Computed values

When In3Co2Mn [P4/mmm] is calculated with HSEsol, the calculated bandgap energy is 0.00 eV.
When V3Ba2O9 [P21] (biaxial ε∥ = -1%, (001) plane) is calculated with HSE12, the calculated bandgap energy is 3.63 eV.
We ran HSE06 on Ti3RhAl3Sn2 [P-62m] and found that its calculated bandgap energy is 0.00 eV.
We ran HSE06 on Zn3BeTe4 [P-43m] ((001) plane strained biaxially by +3%, remaining dimensions unchanged) and found that its calculated bandgap energy is 2.31 eV.
We ran HSE06 on anti-K2NiF4-type Ca4As2O and found that its calculated bandgap energy is 1.97 eV.
When barium zincate (BaZnO2) [P3121] (under uniaxial strain of -1.2% in the [0001] direction) is calculated with HSE06, the calculated bandgap energy is 3.99 eV.
When GaHg2Ca3 [P4/mmm] is calculated with PBEsol, the calculated bandgap energy is 0.00 eV.
When Fe6SnSi [P4/mmm] is calculated with HISS, the calculated bandgap energy is 0.00 eV.
We ran HSE06 on Zn3S2Se [R3m] and found that its calculated bandgap energy is 2.63 eV.
When Li2BaGeSe2S2 [Fmm2] is calculated with QSGW, the calculated bandgap energy is 3.91 eV.
We ran DD-r²SCANH on Ga2Al5P7 [Imm2] and found that its calculated bandgap energy is 2.44 eV.
We ran r²SCAN+rVV10 on MnCd2I2Cl4 [C2/m] and found that its calculated bandgap energy is 2.69 eV.
We ran r²SCAN+SOC on Ga2Se2Te [I41md] (uniaxial ε_[001] = +1%, ε⊥ = 0) and found that its calculated bandgap energy is 1.96 eV.
When Bi2S2Te [C2/m] is calculated with PBE0, the calculated bandgap energy is 2.28 eV.
We ran HSE06+D3 on F [R-3m] (at 1 GPa) (remark: doubtful: two programs disagree under rVV10) and found that its calculated bandgap energy is 5.89 eV.
We ran r²SCAN+D3(BJ)-ATM on mercuric selenide (HgSe) [P42/mnm] and found that its calculated bandgap energy is 0.00 eV. Experimentally, HgSe (F-43m) has a band gap of 0.0 eV (zero-gap material).
We ran PBE0 on InAlSi2O7 [C2] and found that its calculated bandgap energy is 6.18 eV.
We ran HSE06 on GaBP2 [P3m1] (under uniaxial strain of +2% in the [1-100] direction) and found that its calculated bandgap energy is 1.00 eV.
When Ga4CN2O [I-42m] is calculated with HSE06, the calculated bandgap energy is 2.73 eV.
We ran mBJ on YKS2 [P-3m1] and found that its calculated bandgap energy is 3.40 eV. In experiments on YKS2 (R-3m), the optical gap is 4.01 eV (at room temperature, from photoluminescence excitation spectra, on an Eu-doped single crystal).
When Mo2TiSiC4 [P3m1] is calculated with HSE06 (remark: doubtful), the calculated bandgap energy is 0.27 eV.
When strontium hafnate (SrHfO3) [C2/m] is calculated with r²SCAN+D3(BJ), the calculated bandgap energy is 4.32 eV. Experiment gives SrHfO3 (cubic perovskite, Pm-3m) a band gap of 6.1 eV.
We ran PBE0+SOC on K2C4N4IBr [C2/m] and found that its calculated bandgap energy is 6.44 eV.
When InAsS [P21/m] is calculated with HSE06, the calculated bandgap energy is 0.00 eV.
We ran LDA on Cu4Ca2Te3Se [Cm] (P = 3 GPa) and found that its calculated bandgap energy is 0.57 eV.
We ran HSE03 on TaSr2NO3 [Cmcm] (biaxial ε∥ = -2.4%, (010) plane) and found that its calculated bandgap energy is 1.69 eV.
When Al2MgSe4 [I-42m] ((001) plane strained biaxially by +3%, remaining dimensions unchanged) is calculated with QSGW, the calculated bandgap energy is 3.88 eV.
When SnPbAgLiS2Se2 [P1] is calculated with r²SCAN, the calculated bandgap energy is 1.53 eV.
We ran LDA on Zr3SSe5 [P3m1] and found that its calculated bandgap energy is 0.00 eV.
We ran TASK on AuMgLiSe2 [Pccm] and found that its calculated bandgap energy is 3.25 eV.
We ran v2-sregTM on AgNaF6 [R-3] (uniaxial ε_[1-100] = +2%, ε⊥ = 0) and found that its calculated bandgap energy is 1.82 eV.
When Tl2TeCl2Br4 [I4/m] is calculated with revPBE0, the calculated bandgap energy is 3.87 eV.